First-principles data

Calculations on ZnY3Mg3Si2 (P-62m) with HSEsol yield an electronic density of states near the Fermi level (within about 0.2 eV) of 0.420 states/eV per atom.
With HSE, we obtain for Cu3Ba2O5 (Cmmm) a calculated band gap of 0.0 eV.
Calculations on Sc4HgAs4Se (R3m) (uniaxial [11-20] strain of -1.5%) with GGA-PBEsol (remark: without LO-TO splitting) yield a top zone-centre optical mode of 297 cm^-1.
With GFN1-xTB (tight binding), we obtain for Ga2In2BAs5 (I-4m2) (+4.5% axial strain along [110] at fixed cross-section) a strain energy per atom of 11.88 meV per atom and a stress along the uniaxial loading direction (positive for tension) of 3.751 GPa.
With HSE, we obtain for HfO2 (Pca21) (-2% biaxial strain in the (001) plane) a calculated smallest direct gap of 6.141 eV. In experiments on unstrained HfO2 (monoclinic, P21/c), the smallest direct gap is 5.61 eV (powder, 300 K, diffuse reflectance).
With PET-MAD-S 1.6 (machine-learned potential), we obtain for ordered MgSe0.5S1.5 (Pm) a G_Hill of 19.97 GPa, a Hill Young's modulus EH of 53.88 GPa, a Γ-point frequency of the computational cell's topmost phonon branch of 480.8 cm^-1, an alloy formation enthalpy from the R-3m parent compounds MgSe2 and MgS2 of 14.99 meV per atom, a Poisson's ratio (Hill) of 0.349 and a polycrystalline P-wave velocity of 5.466 km s⁻¹.
With r²SCAN, we obtain for PdTiGe (P-62m) an electronic density of states near the Fermi level (within about 0.4 eV) of 0.579 states/eV per atom.
With MACE-MPA-0+D3(BJ) (machine-learned potential), we obtain for InGaAl3P5 (Imm2) (-1% biaxial strain in the (001) plane) a cell volume per atom of 21 Å³/atom.
With GGA-PBEsol, we obtain for InGa3P2Sb2 (R3m) a G_Hill of 31.94 GPa, a Hill Young's modulus EH of 81.09 GPa, an elastic stiffness c11 of 104.1 GPa, an elastic stiffness c12 of 35.15 GPa, an elastic stiffness c13 of 30.76 GPa and an elastic stiffness c33 of 127.5 GPa.
Calculations on ZnCu2GeS2Se2 (Fmm2) with LDA yield a formation energy of -0.5 eV per atom.
With AM05, we obtain for Cu4PdSc (F-43m) an electronic density of states near the Fermi level (within about 0.4 eV) of 0.536 states/eV per atom.
Calculations on K2Li2ThO4 (C2/m) with GGA-PBEsol yield a calculated band gap of 3.1 eV.